First-principles data

[DFT (r2SCAN)] orthorhombic OsB2 (Pmmn), at 4 GPa: a = 2.867 Å, cell length b = 4.674 Å, c-axis length = 4.068 Å, mass per unit volume = 12.91 g cm⁻³, ⟨dNN⟩ = 1.931 Å, shortest B nearest-neighbour distance = 1.815 Å; vs experiment: OsB2 (orthorhombic OsB2 type, Pmmn): a = 4.686, b = 2.873, c = 4.078 Å (300 K, Pmmn setting, powder XRD, on the paper's own axes); OsB2 (orthorhombic, Pmmn) at ambient pressure: density 12.83 g/cm³ (theoretical density)
[DFT-PBEsol] Li2NiHfS4 (P2/m, no. 10) (remark: without LO-TO splitting): highest Γ-point phonon frequency = 419 cm-1
[DFT (LDA)] In2Al2PSb3 (R3m): mass per unit volume = 4.898 g cm⁻³, ⟨dNN⟩ = 2.596 Å, a = 4.329 Å, c-axis length = 42.61 Å, avg. NN distance at the P site (4 neighbors) = 2.516 Å
[DFT-PBEsol] ordered In0.5Ga0.5Te, sheet (remark: doubtful): EA = 4.03 eV
[DFT-PBEsol] Ba2ZrSnO6 (P4/mmm, no. 123), +0.5% biaxial strain in the (001) plane: average volume per atom = 14.5 Å³ per atom
[GW (G₀W₀@LDA)] cubic barium titanium oxide (Pm-3m, no. 221), -0.75% biaxial strain in the (001) plane: computed minimum direct band gap = 3.284 eV; vs experiment: unstrained BaTiO3 (Pm-3m): band gap 3.41 eV (thermal gap from high-temperature equilibrium conductivity (above 600 C), conductivity minimum vs PO2)
[DFT-PBE] Mg3Zn2CdS3Se3 (P31m, no. 157), -2.4% uniaxial strain along [0001]: electron effective mass = 0.15 mₑ
[DFT-PBE] Ta5Ge3 (I4/mcm): near-Fermi-level density of states (DOS, window half-width ≈ 0.4 eV) = 0.386 states/eV per atom